Calculated properties

r2SCAN gives K3AgO2 (space group Ibam) a theoretical band gap of 2.2 eV.
r2SCAN+D3(BJ)-ATM gives Lu2Hf2O7 (space group C2/m, monoclinic) a theoretical band gap of 4.6 eV.
HISS+SOC gives ordered In0.5Al0.5P (space group I-42d, tetragonal) (+1.5% (001) biaxial strain) a theoretical band gap of 2.4 eV. Experimentally, In0.5Al0.5P (zincblende random alloy, F-43m) has a smallest direct gap of 2.6 eV (film, low-temperature optical absorption).
PBEsol predicts that YTaAs (space group I4/mmm, tetragonal) has a theoretical band gap of 0.0 eV.
HSE12s gives Cu3TaS2Te2 (space group Cmm2) (at 6 GPa) a theoretical band gap of 1.6 eV.
r2SCAN+rVV10 gives Bi2S3 (space group R-3m, rhombohedral) a theoretical band gap of 1.1 eV. Experimentally, Bi2S3 (Pnma) has a band gap of 1.3 eV (direct).
HSE06 gives LiInSnTe3Se (space group P1, triclinic) a theoretical band gap of 1.9 eV.
DSH gives cubic BAs (at 12 GPa) a theoretical band gap of 1.8 eV. In the lab, BAs (cubic (zinc blende), F-43m) at ambient pressure shows a band gap of 1.82 eV (single crystal, 300 K, UV-visible absorption).
LDA gives SnSi7 (space group Pmm2) a theoretical band gap of 0.2 eV.
r2SCAN gives Ba2CaAl (space group P4mm, tetragonal) a theoretical band gap of 0.0 eV.
PBEsol+D3(BJ) gives CsLiCdS2 (space group P3m1) a theoretical band gap of 1.4 eV.
r2SCAN predicts that CsMgAuS2 (space group Cmme, orthorhombic) has a theoretical band gap of 2.6 eV.
r2SCAN+rVV10 gives RhAs (space group Pnma, orthorhombic) a theoretical band gap of 0.0 eV. Experiment gives it a band gap of 0 eV (B31, a metal, no gap).
HSE06 predicts that Cs2Pt3Se4 (space group Fmmm, orthorhombic) has a theoretical band gap of 2.3 eV.
HSE06 gives ordered Hg0.5Zn0.5Se (space group R3m, rhombohedral) a theoretical band gap of 0.6 eV.
MS-B86bl gives Ga7As2Sb5 (space group R3m) a theoretical band gap of 0.0 eV.
HSE06 predicts that ordered Mg0.2Cd0.8Se (space group I-4m2, tetragonal) (using the MgCd4S5 cell parameters) has a theoretical band gap of 2.2 eV.
DSH gives SrCd2P2 (space group P-3m1, trigonal) (using the CaCd2P2 cell parameters) a theoretical band gap of 1.6 eV. Measurements on SrCd2P2 (P-3m1) find a band gap of 1.29 eV (a direct gap, at 298 K, by photoluminescence, on a powder).
r2SCAN predicts that Ta2V4C3 (space group P3m1, trigonal) (using the Ta2Nb4C3 cell parameters) has a theoretical band gap of 0.0 eV.
HSE06 gives RuIr3 (space group Fmmm, orthorhombic) a theoretical band gap of 0.0 eV.
TM predicts that TaTiGe (space group P-62m) (on the lattice of ZrTiGe) has a theoretical band gap of 0.0 eV.
PBEsol gives ScBiSbInO6 (space group R3, rhombohedral) (at 4 GPa) a theoretical band gap of 2.5 eV.
revM06 predicts that MgBeZn4Te6 (space group P3m1) has a theoretical band gap of 4.0 eV.
WC+SOC gives Ga2BP3 (space group P3m1, trigonal) a theoretical band gap of 0.8 eV.
HSE06 predicts that CoTaO3 (space group R-3, rhombohedral) has a theoretical band gap of 1.9 eV.
DD-r2SCANH gives ordered AlP0.8As0.2 (space group Imm2, orthorhombic) a theoretical band gap of 2.3 eV.
optPBE-vdW predicts that Sr2GeI6 (space group R-3m, rhombohedral) has a theoretical band gap of 1.8 eV.
HSEsol+SOC gives Sn3Sb2Se6 (space group P-31m, trigonal) a theoretical band gap of 0.0 eV.
MS1 predicts that TiMo2Al (space group F-43m, cubic) has a theoretical band gap of 0.0 eV.
HSE06 gives Hf2IrPd (space group I4/mmm, tetragonal) a theoretical band gap of 0.0 eV.
LDA gives CSi2 (space group I41/amd, tetragonal) a theoretical band gap of 0.0 eV.
r2SCAN predicts that ScTlSnBr6 (space group P312, trigonal) has a theoretical band gap of 2.7 eV.